Within DFT-PBEsol, CaMgAsCl [Pmm2] is found to have a lowest optical phonon at the zone centre (negative if imaginary) of 64.51 cm⁻¹.
zinc-blende lead selenide was studied in DFT (LDA), where its volume equals 37.0 Å³ per atom. When PbSe (Fm-3m) is measured, the volume is 28.71 Å³/atom (diffraction).
Within GFN1-xTB (tight binding), GeSi7 [Pm] (-1.2% uniaxial strain along [001]) is found to have a volume of 22.2 Å³ per atom.
Within DFT (LDA), Cs2LiLuCl6 [R-3m] (-1.2% uniaxial strain along [11-20]) is found to have a hole mass (harmonic mean over directions) of 1.241 m_e, an energy relative to the unstrained cell of 0.518 meV/atom and a uniaxial stress, positive in tension of -0.498 GPa.